{"formula": "NiCo2W", "sg": "P4/mmm, no. 123", "case": "on the lattice of TiCo2Ni", "xc": "r²SCAN", "total magnetic moment per atom [Bohr magnetons per atom]": 0.28}
{"formula": "calcium trisulfide", "sg": "Aea2, no. 41", "case": "-2.25% biaxial strain in the (001) plane, other dimensions held", "xc": "GGA-PBEsol", "remark": "doubtful", "mean high-frequency relative permittivity": 7.332, "isotropically averaged refractive index n(λ → ∞)": 2.708}
{"formula": "PtBaSi3", "sg": "I4mm, no. 107", "xc": "HSE", "remark": "without LO-TO splitting", "ω_max(Γ) [1/cm]": 350}
{"formula": "hafnium mononitride", "sg": "P63/mmc, no. 194", "xc": "GGA-PBEsol", "c-axis resistivity scaling figure of merit (ρ_0λ) [10⁻¹⁶ Ω m²]": 5.906}
{"formula": "stannic oxide", "sg": "C2/m, no. 12", "xc": "RS-DDH", "calculated E_g [eV]": 3.74, "lab value": "SnO2 (rutile, P42/mnm): band gap = 3.8 eV (powder, UV-vis-NIR diffuse reflectance)"}
{"formula": "AlGaNiZn", "sg": "P4mm, no. 99", "xc": "r²SCAN", "formation energy from the elements [eV per atom]": -0.17}
{"formula": "Al2Se2Te", "sg": "I41md, no. 109", "xc": "HSE", "calculated min. direct gap [eV]": 3.455}
{"formula": "Zn4Mg2Se3S2Te", "sg": "P1, no. 1", "xc": "GGA-PBEsol", "static relative permittivity": 9.3}
{"formula": "SnGaPdLa", "sg": "R3m, no. 160", "case": "on the lattice of LaPdGaAl", "xc": "HISS", "density of states N(E) averaged over approximately E_F ± 0.2 eV [states/eV per atom]": 0.360, "avg. Fermi velocity v_F [10⁵ m/s]": 7.287}
{"formula": "Ga4Mn", "sg": "Im-3m, no. 229", "case": "+1% biaxial strain in the (111) plane", "xc": "r²SCAN", "total magnetic moment per atom [Bohr magnetons per atom]": 0.00}
{"formula": "ordered AuGaS1.5Se0.5", "sg": "C2, no. 5", "xc": "GAM", "electron band mass [mₑ]": 0.38}
{"formula": "Nb2Ta2CN", "sg": "P3m1, no. 156", "case": "+2% biaxial strain in the (0001) plane", "xc": "r²SCAN", "volume [Å³/atom]": 14.1}
{"formula": "TiZnCs2Te4", "sg": "I-42m, no. 121", "xc": "evGW0@PBEsol", "calculated E_g [eV]": 3.09}
{"formula": "Hf2Ir2BiSb", "sg": "P-4m2", "xc": "optB88-vdW", "min. optical phonon freq. at Γ (imag. as negative) [1/cm]": 80.29}
{"formula": "Ge4RuP4", "sg": "P1, no. 1", "xc": "HSE", "unit-cell edge length a [Å]": 5.066, "length of lattice vector b [Å]": 5.765, "lattice constant c [Å]": 6.326, "theoretical density [g/cm^3]": 5.282, "average nearest-neighbor distance [Å]": 2.338, "min. P–1NN distance [Å]": 2.297}
{"formula": "beta-niobium subcarbide", "xc": "AM05", "density of states N(E) averaged over approximately E_F ± 0.4 eV [states/eV per atom]": 0.498}
{"formula": "half-Heusler RhTiSb", "sg": "F-43m, no. 216", "xc": "WC", "electron band mass [mₑ]": 0.64}
{"formula": "IrRu2W", "sg": "Ama2, no. 40", "xc": "MACE-MPA-0 (machine-learned potential)", "volume [Å³/atom]": 14.6}
{"formula": "Ga6N2SbAs3", "sg": "P1", "xc": "GGA-PBEsol", "longitudinal sound speed in the polycrystalline material [km/s]": 5.027, "transverse wave speed c_T in a polycrystalline solid [km/s]": 2.846, "Debye temperature Θ_D from the average sound velocity [K]": 353.0}
{"formula": "MgSrBaAs2", "sg": "Cmc21, no. 36", "xc": "GGA-PBEsol", "formation energy from the elements [eV per atom]": -1.09}
{"formula": "InAu4Sc", "sg": "Cmmm, no. 65", "xc": "PET-OMat-S (machine-learned potential)", "min. optical phonon freq. at Γ (imag. as negative) [1/cm]": 33.17}
{"formula": "RbMgCsF4", "sg": "I4mm", "case": "on the lattice of RbMgTlF4", "xc": "GGA-PBEsol", "static relative permittivity": 6.2}
{"formula": "In3Ga3Sb4As2", "sg": "P3m1", "xc": "HSE", "calculated E_g [eV]": 0.00}
{"formula": "HP-bismuth trioxide", "case": "-1.6% biaxial strain in the (10-10) plane", "xc": "GGA-PBEsol", "remark": "without LO-TO splitting", "ω_max(Γ) [1/cm]": 541}
{"formula": "BaCaZnBi2", "sg": "Cmc21", "case": "+1.5% biaxial strain in the (001) plane, other dimensions held", "xc": "GGA-PBEsol", "min. optical phonon freq. at Γ (imag. as negative) [1/cm]": 39.06}
{"formula": "Cu3Pt2Y", "sg": "Imm2, no. 44", "xc": "DFT-LDA", "remark": "doubtful: it includes the strain energy of another functional's geometry", "formation energy from the elements [eV per atom]": -0.50}
{"formula": "SrLaPSe", "sg": "R3m", "case": "+1.6% biaxial strain in the (0001) plane, other dimensions held", "xc": "r²SCAN", "average nearest-neighbor distance [Å]": 3.070, "min. Se–1NN distance [Å]": 3.177, "longest Se bond length in the first coordination shell [Å]": 3.206}
{"formula": "Ti5TaC6", "sg": "P-3m1, no. 164", "xc": "PBEsol+SOC", "density of states N(E) averaged over approximately E_F ± 0.4 eV [states/eV per atom]": 0.223}
{"formula": "ordered Hf0.5Ti0.5NbGe", "sg": "I4mm, no. 107", "xc": "HSE", "formation energy from the elements [eV per atom]": -0.66}
{"formula": "Ba2NF", "sg": "R-3m", "case": "+2.4% biaxial strain in the (0001) plane, other dimensions held", "xc": "vdW-DF2", "E_strain [meV per atom]": 9.046, "avg. in-plane stress (+ = tension) [GPa]": 2.571}
{"formula": "Zn2TiMg", "sg": "Fm-3m, no. 225", "xc": "r²SCAN", "volume [Å³/atom]": 15.9}
{"formula": "In4TeSe2S", "sg": "Cm", "case": "-4.5% biaxial strain in the (100) plane", "xc": "HSE06+D3(BJ)", "calculated E_g [eV]": 1.51}